| Formula | Symmetry | System | Theory | V/N [Å³ per atom] | experiment |
|---|---|---|---|---|---|
| NaRhO2 | R-3m | - | WC | 13.4 | - |
| CoNi5O6 | P-3m1 | +1.2% biaxial strain in the (0001) plane | rigid-ion Morse (force field) | 9.4 | - |
| FeSiO3 (iron(II) metasilicate) | C2/c, monoclinic | ferromagnetic | GGA-PBEsol | 11.0 | FeSiO3 (Pbca): volume 10.94 Å³/atom (297 K, diffraction) |
| Cd2SeTe | P3m1 | +1.5% biaxial strain in the (0001) plane | GGA-PBE | 33.3 | - |